compound	space group	system	functional	remark	result	observed
Mg₃SSe₂	Cc, No. 9	-	DFT-r2SCAN	-	energy of formation -1.5 eV per atom	-
G-phase Al₁₂Mn	-	substitutional Pb on the Mn site, 1 in 4	OFR2	doubtful: it includes the strain energy of another functional's geometry	substitution energy 4.9 eV	-
O₅SeU	P2₁/m, No. 11	substitutional N on the O site (site 1 of 3), 1 in 20	rVV10	-	net spin moment of the cell 1 μB; largest spin moment on one atom 0.553 μB	-
TiNbSe	P4/nmm	Br substituting for Se, 1 in 8	r²SCAN+D3(BJ)-ATM	-	density of states within about 0.4 eV of the Fermi level 0.573 states/eV per atom	-
LaInO3	P21/m	(010) surface, 4.1 Å film	HISS+SOC	-	calculated band gap 4.8 eV	-
AuCaGa₂Pd(100) slab	P4/nmm, No. 129	8.4 Å film	MS0	-	work function 3.9 eV	-
Sn3Ge4Si3	Imm2	Sb substituting for Sn (site 2 of 3), 1 in 9	DFT-PBEsol	-	density of states within about 0.4 eV of the Fermi level 0.225 states/eV per atom	-
FeInTi₂	P4/mmm, No. 123	-	DFT-PBEsol	-	lowest optical phonon at the zone centre (negative if imaginary) 92.90 cm⁻¹	-
BLiO₃Zn	P1̄, No. 2	neutral native Li interstitial, 48-atom cell, from the pure elements	MACE-MPA-0 (machine-learned potential)	-	defect formation energy -1.3 eV	-
Se₄Ti₅	I4/m, No. 87	substitutional Ru on the Ti site (7-fold site), 1 in 15	r²SCAN+rVV10	-	density of states within about 0.4 eV of the Fermi level 0.669 states/eV per atom	-
IrLa₂(101̄0) slab	P3̄m1, No. 164	7.3 Å film	DFT-HSE06	doubtful: it includes the strain energy of another functional's geometry	surface energy 0.9 J/m²	-
LaPt3Sn	P2	Ga substituting for Sn, 1 in 6	PET-OMAD-S (machine-learned potential)	-	substitution energy -0.2 eV	-
Bi₂PoSe₂	R3m, No. 160	atomically thin sheet, 2 layers	TASK	-	mean electron mass 0.12 electron masses	-
Au₄Ga₃La	P4/mmm, No. 123	-	DFT-r2SCAN	-	density of states within about 0.4 eV of the Fermi level 0.409 states/eV per atom	-
O₆ScY₃	R3̄, No. 148	substitutional P on the O site (site 2 of 2), 1 in 24	DFT (LDA)	doubtful: it includes the strain energy of another functional's geometry	substitution energy 7.3 eV	-
Al₂Pu	Fd3̄m, No. 227	-	DFT-r2SCAN	-	largest spin moment on one atom 5.188 μB	-
ZnGa2SSe3	P1	Li substituting for Zn, 1 in 5	PBEsol+D3(BJ)	doubtful: it includes the strain energy of another functional's geometry	substitution energy 0.0 eV	-
rock-salt ZnO	Fm-3m	Zr substituting for Zn, 1 in 27	DFT-HSE06	doubtful: it includes the strain energy of another functional's geometry	substitution energy -1.6 eV	-
Al₂GaInN₄(010) slab	C2/m, No. 12	4.5 Å film	r²SCAN+D4	-	work function 4.6 eV	-
MnCr2TaO8	-	(010) film, about 10 Å thick (on the ordered crystal's own axes), with S for the outermost O	DFT-HSE06	doubtful: the cells may differ in a second way, such as a distortion that only some of them made, so their differences needn't come from the stated change	density of states within about 0.2 eV of the Fermi level 0.132 states/eV per atom; spin polarisation near the Fermi level -94.46 %; largest spin moment on one atom 3.616 μB	-
AsGeLa₂Ni₂	P6̄m2, No. 187	substitutional Ce on the La site, 1 in 8	PET-OMat-S (machine-learned potential)	-	substitution energy 0.1 eV	-
AlAs₃Ga₃Sb	Cm, No. 8	-	AM05	doubtful: the gap is so narrow that the bands may be crossed or inverted	calculated band gap 0.0 eV	-
PtSn2	P21/c	-	DFT-r2SCAN	-	volume 23 Å³ per atom	PtSn2 (Fm-3m): volume = 22.19 Å³/atom (diffraction)
Ca2BiPO6	Cmc21	-	DFT-PBEsol	-	bulk modulus 72 GPa	-
Ca₄LaSe₅	I4/mmm, No. 139	neutral Se vacancy (next to 6 Ca), 30-atom cell	vdW-DF3-opt2	-	density of states within about 0.4 eV of the Fermi level 0.250 states/eV per atom	-
Ir₂Ti	Cmmm, No. 65	-	r²SCAN+rVV10	doubtful: it includes the strain energy of another functional's geometry	energy of formation -0.9 eV per atom	-
TiPd9Al2	P4/mmm	-	DFT-HSE06	-	density of states within about 0.4 eV of the Fermi level 0.447 states/eV per atom	-
Cd9Al2Zn13O24	P3	far pair	DFT (LDA)	-	largest spin moment on one atom 0.000 μB	-
magnesium peroxide	Pa3̄, No. 205	substitutional Li on the Mg site, 1 in 16	rev-vdW-DF2	-	net spin moment of the cell 0.964 μB; largest spin moment on one atom 0.067 μB	-
Al₂LuNi	Cmcm, No. 63	-	DFT (LDA)	-	density of states within about 0.2 eV of the Fermi level 0.426 states/eV per atom	-
Al₆CuNiPt₂(112̄0) slab	P3m1, No. 156	8.3 Å film	DFT-HSE06	-	work function 4.8 eV	-
HfTi2Sb	-	(001) film, about 8 Å thick (on the ordered crystal's own axes), with Zr for the outermost Ti	DFT-r2SCAN	doubtful	work function 3.8 eV	-